DFT results

β-tellurium trioxide, Ge-for-O substitution, sublattice concentration 1/24 by HSE06 hybrid DFT => calculated max. energy gap near EF 1.490 eV, calculated E_gap (HOMO-LUMO) 1.490 eV; vs expt.: undoped TeO3 (VF3-type rhombohedral (phase I, beta-TeO3), R-3c): band gap = 3.25 eV (powder)
tetragonal strontium hafnate, Ir-for-Hf substitution, sublattice concentration 1/8 by HSE06 hybrid DFT => calculated max. energy gap near EF 2.157 eV, calculated E_gap (HOMO-LUMO) 1.637 eV, total spin moment per cell 1 μ_B, largest atomic spin magnetic moment 0.585 μ_B; vs expt.: undoped SrHfO3 (cubic perovskite, Pm-3m): band gap = 6.1 eV
tetragonal RbMnCl2Br [I4/mcm], neutral Mn vacancy, 40 atoms/cell by DD-r2SCANH => calculated max. energy gap near EF 2.720 eV, total spin moment per cell 3 μ_B, largest atomic spin magnetic moment 4.576 μ_B
rhombohedral Na3LaCl6 [R-3] by r2SCAN meta-GGA => calculated max. energy gap near EF 5.156 eV, calculated E_gap (HOMO-LUMO) 5.156 eV
Sc5Cu5O13 [P1] by DFT-LDA => calculated max. energy gap near EF 1.966 eV, calculated E_gap (HOMO-LUMO) 0.000 eV
alpha-rubidium azide [I4/mcm], Ra-for-Rb substitution, sublattice concentration 1/8 by DD-RSH-CAM => calculated max. energy gap near EF 6.023 eV, calculated E_gap (HOMO-LUMO) 0.000 eV
tetragonal MgHfN2 [I4_1/amd] by r2SCAN0 => calculated max. energy gap near EF 2.815 eV, calculated E_gap (HOMO-LUMO) 2.815 eV
monoclinic MgCd2Zn3Te6 [Pm], P-for-Te substitution (site 3 of 6), sublattice concentration 1/12 by r2SCAN meta-GGA => calculated max. energy gap near EF 1.617 eV, calculated E_gap (HOMO-LUMO) 0.000 eV
BiTeO4 [Cc], neutral O vacancy (site 3 of 8), 24-atom cell by DD-r2SCANH => calculated max. energy gap near EF 3.676 eV, calculated E_gap (HOMO-LUMO) 3.676 eV
GaAl6P3As4 [Imm2] by vdW-DF => calculated max. energy gap near EF 1.709 eV, calculated E_gap (HOMO-LUMO) 1.709 eV
trigonal ordered Cd0.625Zn0.375S [P3m1] by HSE06 hybrid DFT => calculated max. energy gap near EF 2.287 eV, calculated E_gap (HOMO-LUMO) 2.287 eV
BaSr2Hf3O9 [P4/mmm] by HSE06 hybrid DFT => calculated max. energy gap near EF 5.256 eV, calculated E_gap (HOMO-LUMO) 5.256 eV
monoclinic Ag2CdSiSe2Te2 [C2], Ga-for-Si substitution, sublattice concentration 1/4 by HSE06 hybrid DFT (remark: doubtful: a missing or small moment may come from starting with too little spin, or none) => calculated max. energy gap near EF 1.181 eV, calculated E_gap (HOMO-LUMO) 0.000 eV
gallium selenide, As-for-Se substitution in a sheet, sublattice concentration 1/18 by PBE0@PBE => calculated max. energy gap near EF 1.695 eV, calculated E_gap (HOMO-LUMO) 1.312 eV
monoclinic NaPb2O6I [P2_1/c], F-for-O substitution (site 3 of 3), sublattice concentration 1/24 by GW (G0W0@r2SCAN) => calculated max. energy gap near EF 2.191 eV, calculated E_gap (HOMO-LUMO) 2.191 eV
rhombohedral CdHgZn5Te7 [R3m] by HSE06 hybrid DFT => calculated max. energy gap near EF 1.314 eV, calculated E_gap (HOMO-LUMO) 1.314 eV